Simulation summary

Formula & Space group & System & Method & Remark & Calculated band gap [eV] & measured \\
\hline
intermetallic LaAgAu & P-6m2, no. 187 & - & vdW-DF & - & 0.0 & - \\
TaNb2AsO10 & Pm & - & optB88-vdW & - & 0.3 & - \\
sodium indium iron oxide (NaInFe4O8) & F-43m, no. 216 & - & DFT (PBEsol) & not the ground state & 0.0 & - \\
cobalt phosphide (Co2P) & Pnma, no. 62 & under biaxial strain of +2.4% in the (100) plane & WC & - & 0.0 & - \\
ZrMoCSi & R3m, no. 160 & - & DFT (r2SCAN) & - & 0.0 & - \\
rutile (TiO2) & - & - & GW (G0W0 from PBE) & - & 3.1 & band gap = 3.05 eV (rutile, crystalline) \\
IrCoSi4 & R-3m & at 2 GPa & revPBE & - & 0.0 & - \\
ordered Ga0.75Al0.25N & Pm, no. 6 & under biaxial strain of -2% in the (001) plane & PBE0@PBE & - & 4.3 & Ga0.75Al0.25N (alloy, amorphous): optical gap = 4.1 eV (film, from transmission cutoff near 300 nm, UV-visible transmission) \\
GeWO5 & I4mm, no. 107 & at 1.5 GPa & DFT (PBEsol) & - & 1.9 & - \\
MnGaSe2Cl & P2/m & - & DFT (LDA) & not the ground state & 0.0 & - \\
ordered InGa0.5Al0.5O3 & R3, no. 146 & at 6 GPa & HSE06@PBE & - & 4.0 & - \\
Ga2SbAs & P-4m2 & +3.38% shear strain between [100] and [001] & DFT (PBE) & - & 0.2 & unstrained GaAs0.5Sb0.5 (alloy, F-43m): band gap = 0.81 eV \\
lanthanum yttrium gallium oxide (LaYGa2O6) & R32, no. 155 & constrained to the LaYAl2O6 lattice & DFT (PBEsol) & - & 4.8 & - \\
NbSSe & - & sheet & DFT (r2SCAN) & - & 0.0 & - \\
indium aluminum selenide (InAlSe3) & P63/mmc, no. 194 & at 6 GPa & HSE06@PBE & doubtful: the step to a band edge, which was taken from another method's bands, may not hold here & 0.9 & - \\
zirconium aluminum carbide (Zr5Al2C3) & R-3m, no. 166 & +1.6% biaxial (11-20) strain at constant perpendicular cell length & r2SCAN+D3(BJ) & - & 0.0 & - \\
gold titanium sulfide (Au4TiS4) & I-42m, no. 121 & - & DFT (PBEsol) & - & 0.0 & - \\
Pd2Ni2GeSi3 & Pm & -1.5% biaxial strain in the (001) plane, other dimensions held & DFT (PBEsol) & - & 0.0 & - \\
ordered Hf0.75Zr0.25O2 & P-4m2, no. 115 & under biaxial strain of +3% in the (100) plane & SCAN & - & 4.8 & - \\
intermetallic Ca3In & Fm-3m, no. 225 & under biaxial strain of +1.5% in the (111) plane & DFT (PBE) & - & 0.0 & - \\
cubic CsI & - & - & HSE06@PBE & - & 4.6 & band gap = 6.2 eV \\
ordered SnS0.5Se1.5 & P3m1, no. 156 & - & HSE06@PBE & - & 1.2 & - \\
Nb4GeC3 & P-43m & - & DFT (LDA) & - & 0.0 & - \\
2H-WSe2 & - & under uniaxial strain of -1.5% in the [0001] direction & HSE06@PBE & - & 1.2 & unstrained WSe2 (P63/mmc): band gap = 1.22 eV (indirect) \\
RuRh & R-3m & -2.25% biaxial strain in the (11-20) plane, other dimensions held & DFT (PBEsol) & - & 0.0 & - \\
lithium titanium tungsten oxide (Li2TiWO6) & R3, no. 146 & at 9 GPa & HSEsol & - & 5.0 & - \\
LaTiGe & P4/nmm & on the lattice of YTiGe & DFT (PBE) & - & 0.0 & - \\
ordered CsCl0.5Br0.5 & P4/mmm, no. 123 & - & hybrid DFT (HSE06) & - & 6.1 & - \\
tetragonal Ruddlesden-Popper Sr3Hf2O7 & I4/mmm, no. 139 & at 10 GPa & hybrid DFT (HSE06) & - & 5.3 & - \\
gamma′-Fe4N & Pm-3m, no. 221 & antiferromagnetic order between adjacent (111) planes & DFT (PBEsol) & - & 0.0 & - \\
Na2TiMoO6 & R3 & -1.5% biaxial strain in the (0001) plane & HSEsol & - & 3.3 & - \\
CdZn2S2Se & P3m1, no. 156 & constrained to the MgZn2S2Se lattice & HSE06@PBE & - & 2.5 & - \\